First-principles data

## SnAg₃F₇ (Cm, monoclinic)
DFT-PBEsol results
lattice constant a: 7.637 Å
lattice constant c: 6.213 Å
density: 6.116 g/cm³
mean distance to the nearest neighbour: 2.123 Å
β of the conventional cell: 120.1 °
shortest distance from Ag to its first shell of neighbours: 2.250 Å

## BiAgOTe (Cmme, orthorhombic), at 1.5 GPa
DFT (r2SCAN) results
lattice constant a: 5.770 Å
lattice constant b: 5.735 Å
lattice constant c: 10.44 Å
density: 8.855 g/cm³
mean distance to the nearest neighbour: 2.526 Å
mean distance from the Ag site to its 6 nearest neighbours: 2.814 Å

## Y₂BaO₂ (I4/mmm, tetragonal)
DFT (r2SCAN) results
lattice constant a: 3.979 Å
lattice constant c: 18.41 Å
density: 3.955 g/cm³
mean distance to the nearest neighbour: 2.586 Å

## PbSnGe₃Si₃ (Pm, monoclinic), +1% isotropic strain within the (001) plane
DFT (r2SCAN) results
lattice constant a: 5.932 Å
lattice constant b: 4.162 Å
lattice constant c: 8.204 Å
density: 5.149 g/cm³
mean distance to the nearest neighbour: 2.481 Å
shortest distance from Pb to its first shell of neighbours: 2.680 Å

## SnGe₃O₄ (P1, triclinic), +0.75% isotropic strain within the (001) plane
r2SCAN+rVV10 results
lattice constant a: 4.845 Å
lattice constant b: 5.153 Å
lattice constant c: 5.324 Å
density: 5.012 g/cm³
mean distance to the nearest neighbour: 1.938 Å
shortest distance from Ge to its first shell of neighbours: 1.895 Å

## RuMgAs (P4/nmm, tetragonal)
DFT (r2SCAN) results
lattice constant a: 4.148 Å
lattice constant c: 5.922 Å
density: 6.527 g/cm³
mean distance to the nearest neighbour: 2.560 Å

## Ba₃B₂Ti₃O₁₂ (P6̄2m, hexagonal)
DFT (r2SCAN) results
lattice constant a: 8.799 Å
lattice constant c: 3.814 Å
density: 4.995 g/cm³
mean distance to the nearest neighbour: 1.807 Å
lab value: a = 8.738, c = 3.942 Å (diffraction)

## Bi₂S₂Te (C2/m, monoclinic), uniaxial strain ∥ [100]: +0.75%
r2SCAN+D3(BJ) results
lattice constant a: 7.252 Å
lattice constant b: 4.146 Å
lattice constant c: 9.915 Å
density: 7.011 g/cm³
mean distance to the nearest neighbour: 2.843 Å
shortest distance from S to its first shell of neighbours: 2.747 Å

## MgSr₅S₆ (C2/m, monoclinic), uniaxial strain ∥ [010]: +2.4%
hybrid DFT (HSE06) results
lattice constant a: 7.206 Å
lattice constant b: 12.86 Å
lattice constant c: 7.195 Å
density: 3.466 g/cm³
mean distance to the nearest neighbour: 2.868 Å
shortest distance from Mg to its first shell of neighbours: 2.755 Å

## Te₄Sb₃AsCl₄ (Cm, monoclinic)
rVV10 results
lattice constant a: 12.64 Å
lattice constant b: 8.355 Å
lattice constant c: 9.409 Å
density: 4.795 g/cm³
mean distance to the nearest neighbour: 2.850 Å
β of the conventional cell: 130.4 °

## InZn₂Hf₃ (P4/mmm, tetragonal)
DFT (r2SCAN) results
lattice constant a: 3.039 Å
lattice constant c: 12.29 Å
density: 11.43 g/cm³
mean distance to the nearest neighbour: 2.891 Å

## SnScTe (P4/nmm, tetragonal), -0.5% isotropic strain within the (001) plane
DFT-PBEsol results
lattice constant a: 4.032 Å
lattice constant c: 8.870 Å
density: 6.710 g/cm³
mean distance to the nearest neighbour: 2.940 Å
shortest distance from Te to its first shell of neighbours: 2.985 Å
longest distance from Te to its first shell of neighbours: 3.078 Å

## PbCs₂F₂Cl₂ (I4/mmm, tetragonal)
hybrid DFT (HSE06) results
lattice constant a: 4.926 Å
lattice constant c: 17.68 Å
density: 4.503 g/cm³
mean distance to the nearest neighbour: 2.868 Å

## TiZr₂SSe₅ (Cm, monoclinic)
r2SCAN+D3(BJ) results
lattice constant a: 13.77 Å
lattice constant b: 3.690 Å
lattice constant c: 8.798 Å
density: 5.076 g/cm³
mean distance to the nearest neighbour: 2.575 Å
β of the conventional cell: 105.9 °

## Bi₂STeCl₂ (P3m1, trigonal)
HSE06+D3 results
lattice constant a: 4.135 Å
lattice constant c: 12.62 Å
density: 5.761 g/cm³
mean distance to the nearest neighbour: 2.871 Å

## HfCuInSe₃ (Cmcm, orthorhombic)
DFT-PBEsol results
lattice constant a: 3.754 Å
lattice constant b: 14.14 Å
lattice constant c: 9.920 Å
density: 7.489 g/cm³
mean distance to the nearest neighbour: 2.576 Å

## Ru₃Nb₂Y (P4/mmm, tetragonal)
DFT-PBEsol results
lattice constant a: 3.142 Å
lattice constant c: 10.18 Å
density: 9.546 g/cm³
mean distance to the nearest neighbour: 2.721 Å

## MnF₂Cl₂ (P2/c, monoclinic), at 4.5 GPa
r2SCAN+rVV10 results
lattice constant a: 4.804 Å
lattice constant b: 6.782 Å
lattice constant c: 4.835 Å
density: 3.506 g/cm³
mean distance to the nearest neighbour: 1.945 Å
mean distance from the Mn site to its 6 nearest neighbours: 1.975 Å

## Pb2O3 (P21/c), at 16 GPa
DFT (r2SCAN) results
lattice constant a: 7.256 Å
lattice constant b: 5.477 Å
lattice constant c: 7.522 Å
density: 11.19 g/cm³
mean distance to the nearest neighbour: 2.131 Å
shortest distance from Pb to its first shell of neighbours: 2.062 Å
lab value: Pb2O3 (monoclinic, P21/c) at ambient pressure: density = 10.05 g/cm³

## Fr4BiAsSb4 (Fmm2)
DFT (r2SCAN) results
lattice constant a: 10.34 Å
lattice constant b: 11.57 Å
lattice constant c: 17.17 Å
density: 5.377 g/cm³
mean distance to the nearest neighbour: 3.232 Å

## SnH4 (C2/c), at 1 GPa
HSE06+D3 results
lattice constant a: 8.623 Å
lattice constant b: 4.326 Å
lattice constant c: 8.587 Å
density: 2.972 g/cm³
mean distance to the nearest neighbour: 1.702 Å
shortest distance from H to its first shell of neighbours: 1.702 Å
lab value: SnH4 (C2/c): a = 8.874, b = 4.547, c = 8.757 Å (5 K, neutron powder diffraction, on the paper's own axes)

## InAu₂Zr₃ (P4/mmm, tetragonal)
DFT (r2SCAN) results
lattice constant a: 3.140 Å
lattice constant c: 12.38 Å
density: 10.64 g/cm³
mean distance to the nearest neighbour: 3.000 Å

## InGa2AlAs4 (P3m1)
hybrid DFT (HSE06) results
lattice constant a: 4.079 Å
lattice constant c: 13.47 Å
density: 4.969 g/cm³
mean distance to the nearest neighbour: 2.483 Å

## InZr₃ (P6₃/mmc, hexagonal)
DFT (r2SCAN) results
lattice constant a: 6.315 Å
lattice constant c: 5.201 Å
density: 7.182 g/cm³
mean distance to the nearest neighbour: 3.126 Å